crystal, space group, case, theory, remark, result, experimental value
V₃S₄(110), C2/m, slab thickness = 6.1 Å, DFT-PBEsol, not the ground state, vacuum work function 4.93 eV, -
CoMnGe(010), Pnma, slab thickness = 3.7 Å, DFT-r2SCAN, -, surface formation energy 1.64 J/m^2, -
InGaSe2, Pmn21, -, WC, "doubtful: the k-points may have missed a band edge, or a crossing of bands", theoretical largest gap near E_F 0.770 eV; theoretical energy gap between occupied and unoccupied states 0.770 eV, -
Al₃CrZn₂O₈, R-3m, "point defect V(Zn)[0], 28-atom simulation cell", r2SCAN+rVV10, "doubtful: the run may have ended in a false, metastable or unconverged electronic or spin state", largest atomic spin magnetic moment 2.139 Bohr magnetons, -
SnGeSeTe, Pm, -, rev-vdW-DF2, doubtful: the gap is so narrow that the bands may be inverted, hole effective mass (harmonic mean over directions) 0.222 mₑ, -
VTe₂H, R3m, -, HSE06+D3(BJ), -, theoretical largest gap near E_F 1.238 eV; theoretical energy gap between occupied and unoccupied states 1.238 eV, -
GaCoFeV, F-43m, "point defect Ge(Ga), with 25% germanium", PBEsol+DMFT, -, maximum PM-phase persistent d-shell moment 0.661 Bohr magnetons; largest instantaneous d-shell magnetic moment 1.814 Bohr magnetons, -
ZnKRbGe, Amm2, -, DFT-PBEsol, -, lattice parameter a 6.158 Å; lattice parameter b 10.62 Å; c-axis lattice parameter 7.823 Å; density 3.410 g/cm3; mean nearest-neighbour distance 2.994 Å; average distance between Ge and its 2 nearest neighbours 2.406 Å, -
AlIn₃P₄(11-20), R-3m, slab thickness = 7.6 Å, MS-PBEl, doubtful: it includes the strain energy of another functional's geometry, surface formation energy 0.43 J/m^2, -
Ru₅TaSi₄, P4/mmm, -, DFT-r2SCAN, doubtful, density of states within about 0.2 eV of the Fermi energy 0.304 states/eV per atom, -
GaSnBi, I4mm, "(100) surface, 12.0 Å film", WC, -, density of states within about 0.2 eV of the Fermi energy 0.483 states/eV per atom, -
In2Ga2P3As, Cm, "Cd substituting for In (next to 4 P), 1 in 8", SevenNet-l3i5 (machine-learned potential), -, substitutional energy 0.54 eV, -
Co₃Cr, P6₃/mmc, -, LDA+SOC, -, density of states within about 0.2 eV of the Fermi energy 1.202 states/eV per atom; largest atomic spin magnetic moment 0.001 Bohr magnetons, -
Ga₃AuSc₄, Pmm2, -, r2SCAN+SOC, -, density of states within about 0.4 eV of the Fermi energy 0.724 states/eV per atom, -
Sn₂Pb₂Se₂STe, Amm2, -, DFT-HSE06, -, theoretical VBM–CBM gap 0.67 eV, -
2H epsilon-GaSe, -, "point defect Li(Se) (site 1 of 2), 1 of 16 replaced", HSE06+D3(BJ), -, theoretical largest gap near E_F 0.398 eV; theoretical energy gap between occupied and unoccupied states 0.000 eV, "undoped GaSe (layered hexagonal, P-6m2): band gap 2.12 eV (77 K)"